PET-OMAD-S+D3(BJ) (machine-learned potential) predicts that triclinic As2SnTeSe4 (P1, No. 1) has a volume of 26.3 Å³/atom.
DFT-r2SCAN gives trigonal CaMgCd2Al2 (P-3m1, No. 164) a volume of 22.4 Å³/atom.
BEEF-vdW predicts that monoclinic La2Ir5PtCd (Cm, No. 8) has a volume of 20.1 Å³/atom.
rev-vdW-DF2 gives trigonal InSb4Te7 (P-3m1, No. 164) (under biaxial strain of -1.6% in the (0001) plane) a volume of 31.8 Å³/atom.
r2SCAN-L gives monoclinic TaAsP (P2/c, No. 13) (uniaxial strain ε = +1.6% along [010]) a volume of 17.3 Å³/atom.
DFT (LDA) predicts that SnGe12Pb3 (Pm) has a volume of 25.2 Å³/atom.
MACE-MPA-0 (machine-learned potential) predicts that tetragonal VNi7Ge2 (I4/mmm, No. 139) has a volume of 12.7 Å³/atom.
DFT-r2SCAN gives Pb3Te2Br2 (C2/m) a volume of 38.3 Å³/atom.
DFT (LDA) predicts that SbGaSeTe2 (R3m) has a volume of 26.3 Å³/atom.
r2SCAN+SOC gives Ti2Se (P63/mmc) a volume of 17.5 Å³/atom. In the lab, Ti2Se (Pnnm) shows a volume of 16.46 Å³/atom (diffraction).
DFT-PBEsol predicts that tetragonal Sn2HfO4 (P4_2/mbc, No. 135) has a volume of 17.0 Å³/atom.
PET-MAD-S 1.6 (machine-learned potential) predicts that cubic TiS2 (Fd-3m) has a volume of 19.6 Å³/atom. In the lab, TiS2 (C2/m) shows a volume of 39.12 Å³/atom (diffraction).
DFT-HSE06 predicts that In2Al4As5Bi (P3m1) (-2.25% biaxial strain in the (0001) plane) has a volume of 25.2 Å³/atom.
MS-B86bl predicts that tetragonal MgCuSTe (P4/mmm, No. 123) has a volume of 20.0 Å³/atom.
EAM (force field) gives monoclinic AgPtCu2 (P2/c, No. 13) (under biaxial strain of +1% in the (001) plane) a volume of 13.9 Å³/atom.
DFT-PBEsol predicts that AgZnCdTlS4 (C2) has a volume of 23.3 Å³/atom.
PET-OMat-S (machine-learned potential) predicts that tetragonal Sc3CoAg2 (P4/mmm, No. 123) (under biaxial strain of +2.25% in the (001) plane) has a volume of 18.9 Å³/atom.
rVV10 predicts that C2H10BN (P21/c) (at 3 GPa) has a volume of 6.8 Å³/atom.
DFT-HSE06 gives anti-La2O3-type magnesium nitride (under biaxial strain of -1.5% in the (11-20) plane) a volume of 11.2 Å³/atom.
rVV10 gives triclinic C16H11BrO (P1, No. 1) a volume of 10.2 Å³/atom.
DFT-HSE06 predicts that tetragonal Y4Au3Zn (P4/mmm, No. 123) (under biaxial strain of -1% in the (001) plane) has a volume of 22.9 Å³/atom.
PET-OMAD-S (machine-learned potential) gives tetragonal Cs2Cd2PBi (P4mm, No. 99) a volume of 32.6 Å³/atom.
r2SCANh gives SC16 gallium arsenide (under biaxial strain of +1.6% in the (001) plane) a volume of 21.4 Å³/atom. Measurements on unstrained GaAs (F-43m) find a volume of 22.59 Å³/atom (diffraction).
DFT-r2SCAN gives tetragonal Cu8Ge (I4/mmm, No. 139) a volume of 11.9 Å³/atom.
HSE06+D3 predicts that beta-gallium selenide has a volume of 25.2 Å³/atom. In experiments on it, the volume is 24.24 Å³/atom (diffraction).
DFT-PBEsol predicts that rhombohedral Ga7N3As4 (R3m, No. 160) (at 16 gigapascals) has a volume of 15.3 Å³/atom.
DFT-r2SCAN predicts that TiV5Cr2 (I4/mmm) has a volume of 13.1 Å³/atom.
r2SCAN+D3(BJ) predicts that monoclinic Cs2HfO3 (P2_1/c, No. 14) has a volume of 25.3 Å³/atom.
r2SCAN+D4+SOC gives orthorhombic SiCl2F3I (Cmce, No. 64) a volume of 22.6 Å³/atom.
mBEEF predicts that cubic AuRh7 (Fm-3m, No. 225) has a volume of 13.9 Å³/atom.
DFT-PBEsol predicts that tetragonal YCoIn5 (P4/mmm, No. 123) has a volume of 21.4 Å³/atom.
SCAN predicts that tetragonal NaCu2VSe4 (P-42m, No. 111) has a volume of 27.1 Å³/atom.